Calculated properties

PBE run on C15 ScIr2 (Fd-3m), +0.8% biaxial strain in the (110) plane finished: density = 13.90 g/cm³, mean distance to the nearest neighbour = 2.765 Å, shortest distance from Ir to its first shell of neighbours = 2.602 Å, longest distance from Ir to its first shell of neighbours = 2.639 Å, strain normal to the (110) plane = -0.615 %
WC run on Cs₂MnS₂ (Ibam), -1.5% uniaxial strain along [001] finished: magnetic moment = 1.00 μB per atom
r2SCAN run on Li₂TiO₃ (lithium metatitanate) (C2/c), -2.4% biaxial strain in the (001) plane finished: electron effective mass = 1.02 electron masses
PBE run on WN₂ (tungsten dinitride) (Fd3̄m) finished: volume = 26.3 Å³ per atom; vs lab value: WN2 (R-3m): volume 13.18 Å³/atom (diffraction)
rev-vdW-DF2 run on ScGe₂SbS₅ (P3m1) finished: hole mass (harmonic mean over directions) = 1.353 m_e
PBE run on MgCdZn2O4 (P3m1), P3m1 order with 10% unlike pairs finished: formation energy = -1.60 eV per atom
PBE run on RhCoAl₂ (P4/mmm), -1.5% uniaxial strain along [100] finished: calculated band gap = 0.00 eV
PBE run on GaAlAsSb (P3m1), -1.5% biaxial strain in the (0001) plane, other dimensions held (remark: without LO-TO splitting) finished: highest zone-center phonon = 354 cm⁻¹
PET-OMat-S (machine-learned potential) run on PrNi₂Si₂ (I4/mmm) (remark: without LO-TO splitting) finished: highest zone-center phonon = 337 cm⁻¹
PBE run on ordered Mg₀.₅Zn₀.₅WO₄ (P2) finished: volume = 11.3 Å³ per atom
PBEsol run on ordered Si₀.₅Ge₀.₂₅Sn₀.₂₅ (Cm), +1% biaxial strain in the (001) plane, other dimensions held finished: density of states within about 0.4 eV of the Fermi level = 0.096 states/eV per atom, energy relative to the unstrained cell = 2.336 meV/atom, mean in-plane stress, positive in tension = 1.672 GPa
PBEsol run on fcc titanium, +0.8% uniaxial strain along [110] finished: density = 4.759 g/cm³, mean distance to the nearest neighbour = 2.865 Å, shortest distance from Ti to its first shell of neighbours = 2.865 Å, longest distance from Ti to its first shell of neighbours = 2.890 Å, mean transverse strain = -0.273 %; vs lab value: unstrained Ti (hexagonal, P63/mmc): density 4.54 g/cm³
PBEsol run on Rb₃CrF₆ (I4/mmm) finished: volume = 19.1 Å³ per atom
PBEsol run on CaZn₂P₂ (P3̄m1), +3% biaxial strain in the (10-10) plane finished: volume = 19.4 Å³ per atom; vs lab value: unstrained CaZn2P2 (P-3m1): volume 19.31 Å³/atom (diffraction)
r2SCAN run on NaCaFeF6 (P-31c) finished: magnetic moment = 0.56 μB per atom
LDA run on CaGa5 (P-6m2) finished: formation energy = -0.01 eV per atom
HSE03 run on B₂NP (R3m), +1% biaxial strain in the (0001) plane finished: calculated smallest direct gap = 2.148 eV
r2SCAN run on ordered Hf₀.₂₅Ti₀.₇₅O₂ (Immm), +1.2% biaxial strain in the (001) plane finished: longest distance from Ti to its first shell of neighbours = 2.027 Å, strain normal to the (001) plane = -0.403 %
PBEsol run on Ti₂ZrSnO₈ (I4̄), +1.2% uniaxial strain along [001] finished: lattice constant a = 4.919 Å, lattice constant c = 10.64 Å, density = 5.594 g/cm³, mean distance to the nearest neighbour = 1.893 Å, shortest distance from Ti to its first shell of neighbours = 1.843 Å, longest distance from Ti to its first shell of neighbours = 1.861 Å
r2SCAN run on C15 Mg₂La (Fd3̄m) finished: calculated band gap = 0.00 eV; vs lab value: band gap 0 eV (C15, a metal, no gap)
PET-OMAD-S (machine-learned potential) run on SiSe₂ (silicon diselenide) (C2) finished: volume = 30.5 Å³ per atom; vs lab value: SiSe2 (Ibam): volume 28.28 Å³/atom (diffraction)
PBE+U run on Bi2Fe2Ga2O9 (Pbam) finished: lattice constant a = 8.113 Å, lattice constant b = 8.537 Å, lattice constant c = 6.044 Å; vs lab value: a = 7.959, b = 8.431, c = 5.986 Å (diffraction, on the paper's own axes)
PBEsol run on MnAlF5 (Cmcm), spins ferromagnetic finished: magnetic moment = 0.71 μB per atom
PBEsol run on MnCoSn4 (I422) (remark: not the ground state) finished: volume = 18.6 Å³ per atom